DFT results

Crystal	Symmetry	Case	lab value	Theory	Remark	Bulk modulus [GPa]
ZrTl₆	Fm3̄m	in the unit cell of ZrIn₆	-	PET-MAD-S 1.6 (machine-learned potential)	-	69
SnAu	R-3m	-	-	r²SCAN	-	78
PdSi	C2/m	in the unit cell of NiSi	-	PET-OMAD-S (machine-learned potential)	-	436
FeGa₆Ge₂	P6̄2m	-	-	r²SCAN	-	82
Ba₂AlO₄	I4/mmm	-	-	HSE06	-	95
HfGe	Pnma	in the unit cell of HfSi	-	r²SCAN	-	186
K₅AgO₂Po	P4/mmm	-	-	PBEsol	-	23
LuSeCl	Pmmn	-	-	PET-OMat-S+D3(BJ) (machine-learned potential)	-	30
ordered MnSe₀.₇₅S₀.₂₅	P4̄3m	in the unit cell of Mg₄Se₃S	-	PBEsol	-	39
CdAg3	Pm-3m	-	-	MACE-MPA-0 (machine-learned potential)	-	73
KSbCl4	C2/m	-	-	PBEsol+D3	doubtful: it relaxed to a cell whose proportions differ from the given one's by over 8%	27
ScPS2Se2	P1	-	-	PET-OMat-S (machine-learned potential)	-	23
Sc₅PdGa₄	P4/mmm	-	-	PBEsol	-	91
C₃₂H₂₆P₂O₄	P1̄	-	-	rVV10	-	15
Sc₃Fe₂Cu₆Ni	R3̄m	-	-	PET-OMat-S (machine-learned potential)	-	116
Fe₆CoNi₃	P4mm	-	-	SevenNet-l3i5 (machine-learned potential)	-	93
ZrV₂N	P4/nmm	-	-	PET-OMat-S (machine-learned potential)	-	192
LiCdInTe₂Se	P1	P1 atomic arrangement with 56% mixed pairs	-	PET-OMAD-S (machine-learned potential)	-	30
MgSn₂I₆	C2/m	-	-	LDA	-	23
ZrCrAs	Pnma	-	-	MACE-MPA-0 (machine-learned potential)	-	136
MgHg₂Zn₂Se₅	R3m	-	-	PET-OMat-S (machine-learned potential)	-	47
Ni₃Ag₂Al	C2/m	-	-	PET-OMat-S (machine-learned potential)	doubtful: the cell is unstable against strain in DFT	143
HfNi₈	I4/mmm	-	-	MACE-MPA-0 (machine-learned potential)	-	182
TaTiW₂	P4₂/mmc	-	-	EAM (force field)	-	218
In₂Al₄N₃P₃	P3m1	-	-	PET-OMat-S (machine-learned potential)	-	96
Hf₂FeIr₃	Cmmm	-	-	PET-OMat-S (machine-learned potential)	-	186
L12 NbRu3	Pm-3m	-	-	PBEsol	-	296
FeRh₂Al₃	P4/mmm	-	-	r²SCAN	-	211
TiHfCN	P4/mmm	-	-	PET-OMAD-S (machine-learned potential)	-	253
WN	Pnma	-	WN (P-6m2): bulk modulus = 342 GPa (powder, hydrostatic volume compression)	CHGNet 0.3.0 (machine-learned potential)	-	320
Rb2KNaCu2Sb2	Pm	-	-	PET-OMat-S (machine-learned potential)	-	14
B2 CuTi	-	-	-	PET-OMat-S (machine-learned potential)	-	123